InCu4Sn (space group F-43m), at the lattice parameters of AgCu4Sn / r²SCAN / density of states within about 0.2 eV of the Fermi level: 0.232 states/eV per atom / Drude plasma energy (mean over directions): 6.541 eV / resistivity times mean free path, ρλ (mean over directions): 12.52 10⁻¹⁶ Ω m²
lead selenide (space group P21/m), at 1.5 GPa / r²SCAN / volume: 31.4 Å³ per atom [expt.: PbSe (Fm-3m) at ambient pressure: volume = 28.71 Å³/atom (diffraction)]
PtPd3Mn4 (space group I4/mmm) / r²SCAN / net magnetic moment: 0.00 μB per atom
ordered Zr0.5Hf0.5Ru (space group P4/mmm), at the lattice parameters of ZrTaRu2 / r²SCAN / resistivity times mean free path, ρλ (in the basal plane): 17.50 10⁻¹⁶ Ω m² / resistivity times mean free path, ρλ (along c): 21.10 10⁻¹⁶ Ω m²
K2AuBr3Cl (space group Amm2) / r²SCAN (remark: doubtful: a missing or small moment may come from starting with too little spin, or none) / density of states within about 0.4 eV of the Fermi level: 0.313 states/eV per atom
AlGa3GeAs2Se (space group Cm) / DFT-LDA (remark: doubtful: it includes the strain energy of another functional's geometry) / formation energy: -0.31 eV per atom
ZnO (space group I4cm), -4.5% biaxial strain in the (110) plane, other dimensions held / DD-r²SCANH / computed band gap: 3.55 eV [expt.: unstrained ZnO (phase not stated): band gap = 3.37 eV (intrinsic ZnO)]
CaCdPH (space group R-3m) / HSE / computed smallest direct gap: 2.458 eV
TiTaC2 (space group R3m) / r²SCAN+rVV10 / volume: 10.9 Å³ per atom
MgCd3S2Se2 (space group R-3m) / MACE-MPA-0 (machine-learned potential) (remark: without LO-TO splitting) / highest zone-center phonon frequency: 281 cm⁻¹
ErFe2Si2 (space group I4/mmm), +1% biaxial strain in the (001) plane / GGA-PBEsol / volume: 14.5 Å³ per atom
ordered SrBr0.5Cl1.5 (space group P-4m2) / DFT-LDA / computed band gap: 4.66 eV